Task: estimate the DFT-LDA result for a sheet of TiTe2 [P63mc] (2-layer) (remark: doubtful: the result may have an error that comes from the set-up or the analysis).
Answer: vacuum work function 5.19 eV
Measurements on TiTe2 (1T-CdI2 type, P-3m1) find a work function of 5.5 eV ((001) face, very-low-energy electron diffraction).

Q: What does optB88-vdW give for the (110) face of ZnAg4Ca5 [P4/mmm] (t_film = 10.3 Å)?
A: The vacuum work function is 3.01 eV.

Task: estimate the vdW-DF2 result for the (100) face of GaPd2Mn [I4/mmm] (t_film = 7.9 Å).
Answer: vacuum work function 4.73 eV

Q: What does DFT (PBEsol) give for the (101) face of Pt5YMg4 [P4/mmm] (t_film = 9.8 Å)?
A: The vacuum work function is 3.91 eV.

Task: estimate the r2SCAN+D3(BJ) result for the (010) face of Rh2B [Pnma] (t_film = 3.8 Å).
Answer: vacuum work function 4.73 eV

Task: estimate the r2SCAN+D3(BJ) result for the (001) surface of Sr2P [Fd-3m] (6.2 Å film).
Answer: vacuum work function 2.72 eV

Task: estimate the DFT (PBEsol) result for the (11-20) face of NiAs-type AlP [P63/mmc] (t_film = 7.2 Å).
Answer: vacuum work function 5.66 eV

Q: What does hybrid DFT (HSE06) give for the (100) surface of Sc2SbSe [Pnma] (16.9 Å film)?
A: The vacuum work function is 4.22 eV.